r2SCAN+rVV10 run on CaNi4O8 (R-3m) finished: largest spin moment on one atom = 1.691 μB
HSE12 run on CrAsSe (P213), (0 0 1)-oriented surface, 12.1 Å thick film finished: largest spin moment on one atom = 3.230 μB
HSE06 run on LiCu3MnSe4 (P-43m) finished: largest spin moment on one atom = 4.059 μB
LDA+U run on ordered USi0.5Ge0.5O4 (I-4) finished: largest spin moment on one atom = 2.043 μB
PBEsol+SOC run on GdZnAsO (P4/nmm) (remark: doubtful) finished: largest spin moment on one atom = 6.720 μB, largest orbital moment on one atom, in size = 0.030 μB
rVV10 run on MnPdO4 (C2/m) (remark: not the ground state) finished: largest spin moment on one atom = 2.588 μB
HSE06 run on SrNiF4, film with its surfaces parallel to the (010) planes, ca. 7 Å thick, in the ordered crystal's own setting (remark: not the ground state) finished: largest spin moment on one atom = 1.791 μB
LDA run on Mn3B2O6 (Pnnm) (remark: not the ground state) finished: largest spin moment on one atom = 4.822 μB
TASK run on NaGdSe2 (R-3m) finished: largest spin moment on one atom = 6.768 μB
WC run on LiMnO2 (lithium manganese(III) oxide) (Fddd) finished: largest spin moment on one atom = 3.493 μB; vs experiment: LiMnO2 (Pmmn): ordered moment 3.69 μB (for Mn, 11 K, neutron powder diffraction)
vdW-DF-cx run on TiVO3 (R-3) finished: largest spin moment on one atom = 1.936 μB
r²SCAN run on Rb2NaMnO4 (P21/m) finished: largest spin moment on one atom = 1.547 μB
HSE06 run on KMnSbI6 (P312), (11-20)-oriented surface, 15.1 Å thick film (remark: doubtful: the result may have an error that comes from the set-up or the analysis) finished: largest spin moment on one atom = 4.690 μB
HSE06 run on AmCl3 (P63/m) finished: largest spin moment on one atom = 5.785 μB
PBEsol+D3 run on Ga3Al4P6As (Cm), neutral missing aluminum atom (site 1 of 4), periodic cell with 28 atoms finished: largest spin moment on one atom = 0.326 μB
HSE06 run on BiRu2AlO6 (R3) finished: largest spin moment on one atom = 1.412 μB
LDA run on IrNi3Cu2 (P-3m1) (remark: doubtful) finished: largest spin moment on one atom = 0.230 μB
HISS run on VOF3, neutral O vacancy in a sheet, 40-atom cell (remark: doubtful: differences from other cells or methods may come from unequal k-meshes, smearings or other settings) finished: largest spin moment on one atom = 1.529 μB
HSE06 run on BaReF6 (R-3m), (11-20) surface, 11.2 Å film finished: largest spin moment on one atom = 1.794 μB
TM run on CsGdS2 (P63/mmc) finished: largest spin moment on one atom = 6.755 μB
r²SCAN run on Li2MgBr4 (Cmmm), Bi substituting for Mg, 1 in 8 (remark: doubtful: differences from other cells or methods may come from unequal k-meshes, smearings or other settings) finished: largest spin moment on one atom = 0.431 μB
PBE0 run on GdSF (gadolinium fluorosulfide) (P4/nmm), bismuth-for-sulfur substitution, 1 of 8 replaced (remark: doubtful) finished: largest spin moment on one atom = 6.909 μB
PBEsol run on HoB12 (holmium dodecaboride) (Fm-3m), (0 0 1)-oriented surface, 3.7 Å thick film finished: largest spin moment on one atom = 3.624 μB
r²SCAN run on CrPt2Al (P4/mmm), neutral chromium-on-platinum antisite defect, periodic cell with 32 atoms finished: largest spin moment on one atom = 3.473 μB
HISS run on Cs2PdH2 (Pnnm), neutral missing hydrogen atom, periodic cell with 30 atoms (remark: doubtful: the result may have an error that comes from the set-up or the analysis) finished: largest spin moment on one atom = 0.045 μB
r²SCAN run on KBaVF6 (P3m1) finished: largest spin moment on one atom = 1.633 μB
PBEsol run on Sc3NiIn2 (P4/mmm) (remark: doubtful) finished: largest spin moment on one atom = 0.249 μB
r²SCAN run on CuTa2O6 (copper(II) tantalate) (P-1) finished: largest spin moment on one atom = 0.683 μB
r²SCAN run on K2NaCrH6 (Fm-3m) finished: largest spin moment on one atom = 3.024 μB
r²SCAN run on CoSb2O6 (P-31m), (10-11) surface, 9.4 Å film (remark: not the ground state) finished: largest spin moment on one atom = 2.733 μB
HSE06 run on Sc2MnPt9 (P4/mmm) finished: largest spin moment on one atom = 4.351 μB
HISS run on CmSe2 (P4/nmm) finished: largest spin moment on one atom = 6.852 μB